DFT results

crystal & space group & system & theory & remark & result & measured \\
\hline
Ti$_4$ZrN$_5$ & R-3m, #166 & - & MACE-MPA-0 (machine-learned potential) & - & single-crystal elastic constant C44 172.5 GPa & - \\
Pt$_4$GeSi$_3$ & Pm, #6 & -0.5% strain applied along the [010] axis & DFT (PBE) & - & length of lattice vector a 5.724 Å; b-axis lattice constant 3.630 Å; length of lattice vector c 6.060 Å; ρ 12.36 g/cm³; mean nearest-neighbor separation 2.447 Å; distance from platinum to the closest atom in its first coordination shell 2.421 Å & - \\
orthorhombic Ti$_2$La$_2$O$_7$ & Cmc2$_1$, #36 & +1.5% shear, axes [001] and [100] & DFT (LDA) & - & calculated electronic band gap 2.82 eV & unstrained Ti2La2O7 (monoclinic perovskite, P21): band gap 3.8 eV \\
Ga2NAs & P3m1 & -1.2% biaxial strain in the (0001) plane & DFT (PBE) & - & DOS near E$_F$ (about ±0.2 eV) 0.138 states/eV per atom; strain energy 2.787 meV per atom; avg. in-plane stress (+ = tension) -2.161 GPa & - \\
PbGe4STe4 & R3m & - & DFT (LDA) & - & average electron effective mass 0.24 mₑ & - \\
Ti$_5$ZrN$_6$ & C2/m, #12 & - & DFT (PBE) & - & formation energy -1.71 eV/atom & - \\
Ni$_3$CoSi$_4$ & Pm, #6 & (010) in-plane biaxial strain of +4.5% & DFT (PBEsol) & - & DOS near E$_F$ (about ±0.2 eV) 0.370 states/eV per atom; strain energy 15.11 meV per atom; avg. in-plane stress (+ = tension) 4.756 GPa & - \\
magnesite (MgCO3) & R-3c & +3% biaxial strain in the (0001) plane, other dimensions held & DFT (PBE) & - & calculated smallest direct gap 5.584 eV & - \\
Be$_2$LiGe$_2$ & P4/nmm, #129 & - & PET-MAD-S 1.6 (machine-learned potential) & - & cell volume per atom 14.4 Å^3/atom & - \\
MgCdGe2O4 & Pm & - & DFT (PBE) & - & avg. NN distance at the Ge site (3 neighbors) 2.013 Å & - \\
GaSBr & Pmmn & - & PBE+D3(BJ) & doubtful & harmonic average of the effective mass of holes over crystal directions 0.704 mₑ & - \\
NiO & - & 2D form, uniaxially strained in-plane by +1.2%, normal to a shortest lattice vector & WC & - & net spin moment 0.54 Bohr magnetons per atom & - \\
Mg3CdZn4O8 & Pm & +2% uniaxial strain along [001] & SCAN & - & calculated electronic band gap 1.28 eV & - \\
MnTiO$_4$ & Pmn2$_1$, #31 & - & CHGNet 0.3.0 (machine-learned potential) & not the ground state & cell volume per atom 11.2 Å^3/atom & - \\
InN & F-43m & - & DFT (PBE) & - & Hill-averaged shear modulus G$_H$ 52.23 GPa; VRH Young's modulus 137.0 GPa; ΔE relative to the WZ phase 9.67 meV per atom; Hill-averaged Poisson ratio 0.311; empirically estimated Vickers hardness 7.887 GPa; v$_L$ (polycrystal) 5.360 km/s & InN (P63mc): Vickers hardness 11.2 GPa \\
SnHf$_3$S$_8$ & I-42m, #121 & - & PET-OMAD-S (machine-learned potential) & without LO-TO splitting & highest-frequency Γ mode without LO–TO splitting 398 cm^-1 & - \\
NbTaS$_2$Se$_2$ & - & 2D form, uniaxial Δa/a$_0$ = +1%, with a the shortest lattice vector & DFT (PBEsol) & - & in-plane transverse strain -0.169 % & - \\
Mn$_2$PCl & P3m1, #156 & spin polarization neglected & DFT (PBE) & - & DOS near E$_F$ (about ±0.2 eV) 0.959 states/eV per atom; average Fermi velocity 1.878 10⁵ m/s & - \\
AlInO$_3$ & Cm, #8 & - & DFT (r2SCAN) & - & average electron effective mass 0.29 mₑ & - \\
VHfO$_4$ & Pmc2$_1$, #26 & +1% strain applied along the [001] axis & MACE-MPA-0 (machine-learned potential) & - & cell volume per atom 18.9 Å^3/atom & - \\
InScY$_2$N$_4$ & R3m, #160 & (0001) in-plane biaxial strain of -3.6% & DFT (LDA) & - & harmonic average of the effective mass of holes over crystal directions 0.421 mₑ & - \\
MgSnO$_2$ & P4mm, #99 & under 4 GPa & DFT (LDA) & - & harmonic average of the effective mass of holes over crystal directions 0.640 mₑ & - \\
VTaS$_5$ & I4mm, #107 & under 2 GPa & PET-OMAD-S (machine-learned potential) & - & cell volume per atom 29.5 Å^3/atom & - \\
SnCd$_4$S$_6$ & Cc, #9 & - & DFT (PBEsol) & - & formation energy -0.52 eV/atom & - \\
SiZrO$_4$ & P-4m2, #115 & - & MACE-MPA-0 (machine-learned potential) & - & cell volume per atom 10.6 Å^3/atom & SiZrO4 (I41/amd): volume 10.94 Å³/atom (diffraction) \\
InBNSb & P3m1, #156 & - & DFT (r2SCAN) & - & formation energy 0.07 eV/atom & - \\
Ti4Ir7Ge6 & Im-3m & - & PW91 & - & calculated electronic band gap 0.00 eV & - \\
Sn2CO6 & C2 & - & DFT (LDA) & without LO-TO splitting & highest-frequency Γ mode without LO–TO splitting 1060 cm^-1 & - \\
ZnHgCd$_2$S$_4$ & P3m1, #156 & -2% strain applied along the [11-20] axis & DFT (PBEsol) & - & cell volume per atom 23.4 Å^3/atom & - \\
AlBP2 & P3m1 & - & r2SCAN+D3(BJ) & - & formation energy -0.29 eV/atom & - \\
marcasite-type RuAs2 & Pnnm & +2% biaxial strain in the (001) plane & DFT (PBE) & - & lowest optical phonon frequency at Γ (imaginary shown as negative) 120.8 cm^-1 & - \\
AlGa$_5$P$_2$As$_4$ & R3, #146 & under 6 GPa & PET-OMAD-S+D3(BJ) (machine-learned potential) & - & cell volume per atom 19.8 Å^3/atom & - \\